Formula  Symmetry  System  measured  Method  Remark  Result
Nb<sub>2</sub>TiN<sub>3</sub>  P-3m1  -  -  MACE-MPA-0 (machine-learned potential)  -  formation energy -1.24 eV/atom
BaAg<sub>4</sub>SrO<sub>4</sub>  C2  -  -  PBE  -  formation energy -1.15 eV/atom
θ-TaN  -  -  -  PW91  -  density of states within about 0.2 eV of the Fermi level 0.034 states/eV per atom
ordered Ge<sub>0.1</sub>Si<sub>0.9</sub>  I-4m2  -1.6% uniaxial strain along [100]  -  GFN1-xTB (tight binding)  -  hole mass (harmonic mean over directions) 0.288 m_e; energy relative to the unstrained cell 2.202 meV/atom; uniaxial stress, positive in tension -2.001 GPa
L10 ZnPt  -  -3.6% biaxial strain in the (001) plane  -  PBE  -  strain normal to the (001) plane 4.948 %
Sb2SeTe2  -  sheet  -  PBE  -  lattice constant a 4.224 Å; mean distance to the nearest neighbour 2.969 Å; height between the outermost atoms 7.273 Å
ordered CdSe<sub>0.5</sub>Te<sub>0.5</sub>  R-3m  -  -  PBE  -  formation energy -0.36 eV/atom
NbHf<sub>2</sub>ZrN<sub>4</sub>  Cmmm  -  -  LDA  -  density of states within about 0.2 eV of the Fermi level 0.369 states/eV per atom
Sr3TlMnO6  C2/c  -  -  PBE+U  -  lattice constant a 9.356 Å; lattice constant b 9.800 Å; lattice constant c 7.106 Å; β of the conventional cell 91.00 °
NbBiK<sub>2</sub>O<sub>6</sub>  P4/mmm  -  -  LDA  doubtful: it includes the strain energy of another functional's geometry  formation energy -2.14 eV/atom
ordered Si<sub>0.5</sub>Ge<sub>0.5</sub>  Pmma  +1% biaxial strain in the (001) plane  Si0.5Ge0.5 (diamond-type random alloy, Fd-3m): highest zone-centre phonon 490 cm⁻¹ (film, 300 K, Raman scattering)  PBEsol  without LO-TO splitting  highest zone-center phonon frequency 472 cm-1
GeSe<sub>2</sub>  -  2D form  -  PET-OMAD-S (machine-learned potential)  -  formation energy -0.16 eV/atom
NiCo<sub>2</sub>IrGe<sub>2</sub>  P-4m2  -  -  SevenNet-l3i5 (machine-learned potential)  -  volume 13.2 Å³/atom
Mg<sub>2</sub>PI  P3m1  -  -  PBEsol  doubtful  mean electronic relative permittivity 5.741; long-wavelength refractive index (mean over directions) 2.396
ScGe<sub>2</sub>InTe<sub>5</sub>  P3m1  -  -  PBE  doubtful: it includes the strain energy of another functional's geometry  formation energy -0.42 eV/atom
ordered PtGe<sub>0.5</sub>Si<sub>0.5</sub>  Pmma  -  -  optB88-vdW  -  density of states within about 0.2 eV of the Fermi level 0.195 states/eV per atom
TiZr<sub>2</sub>Hf<sub>2</sub>Se<sub>10</sub>  R-3m  -  -  r2SCAN+rVV10  -  density of states within about 0.4 eV of the Fermi level 0.339 states/eV per atom
MoTiK<sub>2</sub>O<sub>6</sub>  Amm2  -  -  PBEsol  doubtful  mean electron effective mass 1.01 m_e
B2 ZrCu  -  -  -  LDA  doubtful: it includes the strain energy of another functional's geometry  formation energy -0.11 eV/atom
ordered ZnS<sub>0.8</sub>Se<sub>0.2</sub>  R3m  +2% uniaxial strain along [0001], other dimensions held  -  PBEsol  -  energy relative to the unstrained cell 3.129 meV/atom; uniaxial stress, positive in tension 2.718 GPa
AlPO<sub>4</sub>  P-42<sub>1</sub>m  -  AlPO4 (berlinite (trigonal), P3121): density 2.62 g/cm³ (from lattice parameters)  PBEsol  -  density 4.182 g/cm³; mean distance to the nearest neighbour 1.721 Å; lattice constant a 4.336 Å; lattice constant c 5.152 Å; mean distance from the P site to its 6 nearest neighbours 1.737 Å
CuAu-ordered GaP<sub>0.5</sub>As<sub>0.5</sub>  -  -2% biaxial strain in the (001) plane  -  PBEsol  -  lowest optical phonon at the zone centre (negative if imaginary) 79.69 cm⁻¹
wurtzite ZnO  P63mc  -  -  PBEsol  -  lowest optical phonon at the zone centre (negative if imaginary) 94.26 cm⁻¹
Ni6BAs2  P-62m  -  -  MACE-MPA-0 (machine-learned potential)  -  elastic constant C44 61.62 GPa; Poisson's ratio (Hill average) 0.362; longitudinal speed of sound in a polycrystal 5.454 km/s; transverse speed of sound in a polycrystal 2.533 km/s; elastic Debye temperature 380.6 K